Simulation summary

Nb₃TiB₄ (Pmm2, No. 25) by DFT-r2SCAN => atomic volume 11.2 Å^3/atom
Si2Se3S (C2) by DFT-PBEsol => isotropic aggregate VP 3.509 km/s, polycrystalline shear wave velocity 2.102 km/s, θD from elastic constants 238.3 K
ZrGeSb (P4/nmm, No. 129), +2% axial strain in the [001] direction by DFT (LDA) => atomic volume 20.5 Å^3/atom
CuAl2-type CuIn₂, +1.5% [001]/[100] shear strain by DFT-HSE06 => calculated VBM–CBM gap 0.00 eV
BiPbCaBa (Pmmm, No. 47) by DFT-r2SCAN => min. optical phonon freq. at Γ (imag. as negative) 38.29 1/cm
ε-Ti2N (P42/mnm), -1% biaxial strain in the (110) plane by DFT-HSE06 => calculated VBM–CBM gap 0.00 eV
Ti₃O (Cmcm, No. 63) by DFT-PBEsol (remark: without LO-TO splitting) => highest phonon wavenumber at q = 0 (without LO–TO splitting) 501 1/cm
AuGeAs₂ (C2/m, No. 12), at 20 GPa by DFT-r2SCAN => atomic volume 16.9 Å^3/atom
Pd₇Co (Fm3̄m, No. 225) by DFT-r2SCAN => atomic volume 14.6 Å^3/atom
barium digermanide (P3̄m1, No. 164) by DFT (LDA) => atomic volume 26.6 Å^3/atom [experimental value: BaGe2 (I41/amd): volume = 27.93 Å³/atom (diffraction)]
B19 PtV (Pmma, No. 51) by HISS+SOC => calculated VBM–CBM gap 0.00 eV
PtSeSO8 (Cm) by r²SCAN+D3(BJ) => distance from O to its farthest first-shell neighbor 1.717 Å
In₄P₂AsSb (P4̄2m, No. 111) by DFT (LDA) => formation energy from the elements -0.14 eV/atom
sulfur hexafluoride (Im3̄m, No. 229), at 8 GPa by DD-PBE0 => calculated VBM–CBM gap 14.20 eV
AlGaEu₂ (R3m, No. 160) by LDA (VWN) => mean density of states in a window of roughly ±0.2 eV centred on EF 1.981 states/eV per atom, mean Fermi velocity ⟨vF⟩ 1.088 10⁵ m/s, spin polarization ratio near the Fermi energy 63.62 %, largest atomic spin magnetic moment 6.829 Bohr magnetons
SnMg₂SiN₄ (I4̄2m, No. 121), at 20 GPa by PET-OMAD-S (machine-learned potential) => lattice thermal conductivity at 300 K, averaged over x, y and z 53.07 W/(m·K), lattice thermal conductivity perpendicular to the c axis at 300 K 57.68 W/(m·K), c-axis κ_lat at 300 K 43.85 W/(m·K), isotopically pure lattice thermal conductivity κ_pure at 300 K, averaged over x, y and z 59.54 W/(m·K)
Co₅W (P6̄2m, No. 189) by DFT-PBEsol => min. optical phonon freq. at Γ (imag. as negative) 153.7 1/cm
Al₅CuNbTi (P4/mmm, No. 123) by DFT-r2SCAN => formation energy from the elements -0.30 eV/atom
TaLu₆O₁₂ (R3̄, No. 148) by DFT-r2SCAN => frequency of the highest optical mode at Γ in the computed cell 777.6 1/cm
RbClF (I4/mmm, No. 139) by TPSS => calculated direct band gap 3.239 eV
Cu4Sb (I4/m) by MACE-MPA-0 (machine-learned potential) => VRH shear modulus G 27.20 GPa, E_Hill 75.23 GPa, C11 142.9 GPa, C12 82.94 GPa, C13 92.45 GPa, C33 142.9 GPa
Cu₂NaPSeS₃ (Cm, No. 8) by PET-OMAD-S (machine-learned potential) => atomic volume 19.2 Å^3/atom
Ag5SnSb (P4/mmm) by DFT-HSE06 => min. optical phonon freq. at Γ (imag. as negative) 22.30 1/cm
CdNaKTe₂ (I4̄m2, No. 119) by SCAN+rVV10 => atomic volume 32.9 Å^3/atom
NiSrF₆ (R3̄m, No. 166), -1.5% (112̄0) biaxial strain by DFT-PBEsol (remark: without LO-TO splitting) => highest phonon wavenumber at q = 0 (without LO–TO splitting) 627 1/cm
CdCN2 (R-3m), +0.5% biaxial strain in the (0001) plane by rev-vdW-DF2 => strain energy 0.259 meV atom⁻¹, mean biaxial stress (tension positive) 0.611 GPa
PbGa₂Br₆ (R3, No. 146), biaxially strained by -4.5% in the (0001) plane, cell otherwise fixed by rVV10 => strain energy 17.91 meV atom⁻¹, mean biaxial stress (tension positive) -2.261 GPa
In3GaBi4 (I-42m), on the lattice of In3GaSb4 by DFT (LDA) => mean density of states in a window of roughly ±0.2 eV centred on EF 0.049 states/eV per atom
GaInZn₃O₆ (R3m, No. 160) by optB88-vdW (remark: doubtful: it includes the strain energy of another functional's geometry) => formation energy from the elements -1.79 eV/atom
BiInTi₆ (Pm3̄, No. 200) by DFT-r2SCAN (remark: without LO-TO splitting) => highest phonon wavenumber at q = 0 (without LO–TO splitting) 317 1/cm
Al₂Hf₄SiGe₃ (Cm, No. 8) by vdW-DF-cx (remark: doubtful: it includes the strain energy of another functional's geometry) => formation energy from the elements -0.58 eV/atom
Be₂TeS (P2/m, No. 10) by mBJ (remark: doubtful) => hole effective mass (harmonic mean over directions) 0.437 m_0